Computed values

Within PET-OMat-S (machine-learned potential), Cd1 Pb1 Te2(112̄0) surface [R3̄m] (4.4 Å thick film) is found to have a surface energy of 0.1 J/m2.
Within PBE+D3, ordered InSe₀.₅S₀.₅ [P6₃mc] is found to have a hole mass (harmonic mean over directions) of 0.191 m_e.
A sheet of CdH2O2 [P-3m1] (4 layers) was studied in HSE06@PBE, where its electron affinity equals 2.1 eV.
C3 Nb2 Ta1(001) surface [I4/mmm] (20.0 Å thick film) was studied in r2SCAN, where its density of states within about 0.2 eV of the Fermi level equals 0.300 states/eV per atom.
The (110) surface of MnFe [P4/mmm] (8.6 Å film) was studied in PBE (remark: doubtful), where its work function equals 4.0 eV.
Within PBE, iron palladium(112̄0) surface [R3̄m] (5.4 Å thick film) is found to have a magnetic moment of 1.7 μB/atom.
Within PBE, a substitutional Zn impurity at the Ag site (Zn_Ag) in rocksalt silver(I) chloride (1 of 16 replaced) (remark: doubtful: it includes the strain energy of another functional's geometry) is found to have a substitution energy of 0.1 eV.
Within PBEsol, Al1 As2 Ga2 P1(112̄0) surface [P3m1] (4.0 Å thick film) is found to have a surface energy of 0.6 J/m2.
As2 B1 Ga1(112̄0) surface [R3m] (7.4 Å thick film) was studied in SCAN, where its ionization potential equals 5.2 eV.
Within PET-OMat-S (machine-learned potential), Al1 Ga8 In1 Sb10 [Pm] is found to have a formation energy of -0.1 eV/atom.
Within HSE06@PBE, a (112̄0) slab of potassium yttrium tetrafluoride (≈8-Å-thick layer with the outermost K substituted by Cs, indices in the ordered crystal's lattice basis) is found to have an ionization potential of 9.1 eV.
The (001) surface of Ru3Rh [Cmcm] (6.5 Å film) was studied in PBE, where its surface energy equals 2.5 J/m2.
Within HSE06@PBE, wurtzite gallium(III) arsenide is found to have a calculated smallest direct gap of 1.116 eV. Experiment gives GaAs (sphalerite, F-43m) a band gap of 1.43 eV (at Γ).
Within HSE03, magnesia(001) surface (10.5 Å thick film) is found to have a calculated smallest direct gap of 4.733 eV. In the lab, bulk MgO (rock-salt, Fm-3m) shows a band gap of 7.8 eV (approximate).
palladium selenite [P2₁/m] was studied in LDA, where its volume equals 14 Å³/atom. As measured, it has a volume of 15.14 Å³/atom (193 K, diffraction).
A neutral Ga interstitial in InGaAl2N4 [Pmm2] (32-atom cell, from the pure elements) was studied in r2SCAN, where its formation energy equals 7.5 eV.